Computed values

PBEsol predicts that trigonal CoCuSn₂ (space group No. 164) (-1.6% biaxial strain parallel to (112̄0)) has a mean atomic volume of 17.0 Å³/atom.
LDA gives monoclinic O₈Ti₃W (space group No. 12) (+2.25% biaxial strain parallel to (010)) (remark: doubtful) a mean atomic volume of 10.6 Å³/atom.
PET-OMAD-S (machine-learned potential) predicts that VN (space group P63/mmc) has a mean atomic volume of 8.4 Å³/atom. In the lab, VN (Fm-3m) shows a volume of 8.77 Å³/atom (diffraction).
PET-OMat-S (machine-learned potential) gives cubic Cd₃Na₂Se₄ (space group No. 215) a mean atomic volume of 29.4 Å³/atom.
PBEsol gives hexagonal Al₃C₅Zr₃ (space group No. 194) (pressure: 3 GPa) a mean atomic volume of 11.9 Å³/atom.
PBE+D3(BJ) predicts that monoclinic S₃SeSn₂ (space group No. 8) (+1.2% biaxial strain parallel to (100)) has a mean atomic volume of 23.7 Å³/atom.
SevenNet-l3i5 (machine-learned potential) gives trigonal BaO₃Sr₂ (space group No. 164) (P3̄m1 ordering, 17% unlike pairs) a mean atomic volume of 19.1 Å³/atom.
PBE predicts that Nb2CN (space group Amm2) has a mean atomic volume of 11.1 Å³/atom.
PBE+D3(BJ) predicts that WMoS4 (space group P-6m2) (+1.2% uniaxial strain along [11-20]) has a mean atomic volume of 17.5 Å³/atom.
PBE gives In2GaPAs2 (space group P3m1) (+2% uniaxial strain along [0001]) a mean atomic volume of 27.2 Å³/atom.
PET-OMat-S+D3(BJ) (machine-learned potential) predicts that rhombohedral AsLi₂NbO₆ (space group No. 146) (uniaxial strain ε = -1.5% along [0001]) has a mean atomic volume of 10.2 Å³/atom.
MACE-MPA-0 (machine-learned potential) predicts that Sc4GeO8 (space group C2/m) has a mean atomic volume of 12.3 Å³/atom.
r2SCAN predicts that orthorhombic NiSb₂ (space group No. 58) (-1.5% biaxial strain parallel to (010)) has a mean atomic volume of 20.6 Å³/atom. When unstrained NiSb2 (Pnnm) is measured, the volume is 19.00 Å³/atom (diffraction).
PBEsol gives rhombohedral Cl₁₂Cs₄HfTi (space group No. 166) (pressure: 8 GPa) a mean atomic volume of 22.9 Å³/atom.
PBE gives M'-LuO₄Ta (space group No. 13) (pressure: 5 GPa) a mean atomic volume of 11.9 Å³/atom. In experiments on LuO4Ta (P2/c) at ambient pressure, the volume is 11.92 Å³/atom (diffraction).
SevenNet-l3i5 (machine-learned potential) predicts that rhombohedral B₃N₅Sb₂ (space group No. 160) (uniaxial strain ε = -1% along [0001]) has a mean atomic volume of 10.2 Å³/atom.